{"compound": "zirconium silicon telluride (ZrSiTe)", "space_group": "P4/nmm", "system": "(100)-plane biaxial strain: -0.5%", "method": "DFT-LDA", "V/N [Å3/atom]": 19.9, "experiment": "unstrained ZrSiTe (P4/nmm): volume = 21.66 Å³/atom (295 K, diffraction)"}
{"compound": "Sc2GaY2N5", "space_group": "I4/mmm", "system": "+1% uniaxial strain along [100]", "method": "PET-MAD-S 1.6 (machine-learned potential)", "V/N [Å3/atom]": 12.7}
{"compound": "GeCS4", "space_group": "I-4", "method": "r²SCAN", "V/N [Å3/atom]": 19.8}
{"compound": "PbSiGe2", "space_group": "P3m1", "system": "-2.25% uniaxial strain along [0001]", "method": "SevenNet-0 (machine-learned potential)", "V/N [Å3/atom]": 27.6}
{"compound": "Co3Li2O8Ta", "space_group": "R-3m", "system": "-1% [0001] uniaxial strain", "method": "GGA-PBEsol", "V/N [Å3/atom]": 9.5}
{"compound": "AgAsO2", "space_group": "P4mm", "system": "under 1.5 GPa", "method": "GGA-PBEsol", "V/N [Å3/atom]": 12.5}
{"compound": "AlGaIn2O6", "space_group": "R3", "system": "+2% [0001] uniaxial strain", "method": "SevenNet-l3i5 (machine-learned potential)", "V/N [Å3/atom]": 11.2}
{"compound": "AgPd2Sn", "space_group": "Pmm2", "method": "MACE-MPA-0 (machine-learned potential)", "V/N [Å3/atom]": 17.4}
{"compound": "ZrGeSi2O8", "space_group": "C2/m", "system": "+0.8% biaxial strain in the (001) plane", "method": "PET-OMAD-S (machine-learned potential)", "V/N [Å3/atom]": 9.5}
{"compound": "Ti2CoCu", "space_group": "P4mm", "method": "PET-OMat-S (machine-learned potential)", "V/N [Å3/atom]": 13.8}
{"compound": "rock-salt scandium mononitride", "space_group": "Fm-3m", "method": "LDA+SOC", "V/N [Å3/atom]": 10.8, "experiment": "volume = 10.94 Å³/atom (diffraction)"}
{"compound": "GeO4Si", "space_group": "C2221", "method": "GGA-PBE", "V/N [Å3/atom]": 15.2}
{"compound": "CoNiO6Ti2", "space_group": "R3", "system": "+1.5% [0001] uniaxial strain", "method": "GGA-PBEsol", "V/N [Å3/atom]": 10.0}
{"compound": "cubic perovskite BTO", "method": "GGA-PBE", "V/N [Å3/atom]": 13.1, "experiment": "volume = 12.87 Å³/atom (diffraction)"}
{"compound": "LaNbO4", "space_group": "I41/a", "system": "+0.75% biaxial strain in the (001) plane", "method": "PET-OMAD-S (machine-learned potential)", "V/N [Å3/atom]": 14.3, "experiment": "unstrained LaNbO4 (C2/c): volume = 13.85 Å³/atom (diffraction)"}
{"compound": "Cu3GaN", "space_group": "Pm-3m", "method": "GGA-PBE", "V/N [Å3/atom]": 12.7}